Computed values

As measured, CdAl2S4 (I-4) has a volume of 22.82 Å³/atom (diffraction). r2SCAN+rVV10 gives thiogallate-type CdAl2S4 an atomic volume of 22.3 Å3/atom.
DFT-r2SCAN gives Ti6SiN4 in Cmcm an atomic volume of 11.1 Å3/atom.
r2SCAN+rVV10 gives tetragonal AgGaGeSe4 in I-4, no. 82 an atomic volume of 24.8 Å3/atom.
DFT-PBEsol gives Sc3HfN4 in Cmmm an atomic volume of 11.2 Å3/atom.